Na2InNbO4 [I-42m] / r²SCAN+D3(BJ) / volume 16.0 Å³/atom
TaVW₂ [Imm2, orthorhombic], cell parameters taken from TaNbW₂ / r2SCAN / phonon-limited resistivity at 300 K 14.4 μΩ cm
MgGa2TeSe3 [P1] / RS-DDH / computed band gap 2.67 eV
Ti₂Zr₃WC₃ [P3m1, trigonal] / PET-OMAD-S (machine-learned potential) / bulk modulus 140 GPa
ScMnAsO [P4/nmm] / r²SCAN+rVV10 / net moment 0.85 μB/atom
MoNb₅N₆ [P6̄2m, hexagonal] / PBEsol / elastic constant C33 651.3 GPa / elastic constant C44 203.1 GPa / Poisson's ratio (Hill average) 0.251 / longitudinal speed of sound in a polycrystal 8.508 km/s / transverse speed of sound in a polycrystal 4.909 km/s / elastic Debye temperature 745.0 K
Sc2SnS4 [C2/m] / PBEsol / bulk modulus 57 GPa
sodium tin trichloride [Cmc2₁, orthorhombic] / r²SCAN+rVV10 / lowest optical phonon at the zone centre (negative if imaginary) 20.85 cm⁻¹
HgSc₂SeTe₃ [P1, triclinic], cell parameters taken from HgAl₂SeTe₃ / LDA / computed smallest direct gap 1.369 eV
BaBeSi [Pnma] / LDA / density of states within about 0.4 eV of the Fermi level 0.294 states/eV per atom / shear modulus (Hill average) 19.34 GPa / Young's modulus (Hill average) 50.42 GPa / Poisson's ratio (Hill average) 0.304 / longitudinal speed of sound in a polycrystal 4.126 km/s / transverse speed of sound in a polycrystal 2.191 km/s
CdBeSSe [P3m1] / PBEsol (remark: without LO-TO splitting) / top optical phonon 614 cm-1
C₂BiO₃ [C2/m, monoclinic] / G0W0+BSE / binding energy of the lowest direct exciton 1.570 eV / refractive index at 589 nm with excitons 2.060
CoPd₂Ni₃As₃ [Amm2, orthorhombic] / PBEsol / longitudinal speed of sound in a polycrystal 4.971 km/s / transverse speed of sound in a polycrystal 2.003 km/s / elastic Debye temperature 288.1 K
LaTeCl [Pnma] / PBEsol (remark: without LO-TO splitting) / top optical phonon 200 cm-1
LiNbO3-type zinc metatitanate, +1.6% uniaxial strain parallel to [11̄00] / r2SCAN / energy relative to the unstrained cell 1.832 meV/atom / uniaxial stress, positive in tension 3.516 GPa
CsLiI₂ [P4/nmm, tetragonal], -1.5% uniaxial strain parallel to [001] / evGW0@r²SCAN / computed band gap 5.99 eV
discandium carbide [P3̄m1, trigonal] / r²SCAN+D3(BJ) / lattice constant a 3.306 Å / lattice constant c 5.615 Å / density 3.184 g/cm³ / mean distance to the nearest neighbour 2.271 Å
Sr₂H₄Se₃S [Cm, monoclinic] / HSE06+D3(BJ) / hole mass (harmonic mean over directions) 0.696 m_e / highest zone-centre vibration of the computed cell 2697 cm⁻¹ / energy of mixing from SrH2S2 and SrH2Se2 in the P-3m1 structure 1.298 meV/atom
zircon-type ScVO4 [I41/amd], at 8 GPa / PBEsol (remark: without LO-TO splitting) / top optical phonon 966 cm-1; vs measured: ScVO4 (I41/amd) at ambient pressure: highest zone-centre phonon = 914.2 cm⁻¹ (powder, Raman)
LiCuS [F-43m] / PBEsol / volume 13.7 Å³/atom
RbBrF₂ [P6₃/mmc, hexagonal] / LDA / computed band gap 2.75 eV
LaSnO [P4/nmm] / BEEF-vdW / volume 24.0 Å³/atom
Be₃ZnS₂Se₂ [R3m, rhombohedral], -3% biaxial strain parallel to (0001) / TM / computed band gap 1.23 eV
RbNaMg₂As₂ [P4mm, tetragonal] / HSE06 / volume 27.2 Å³/atom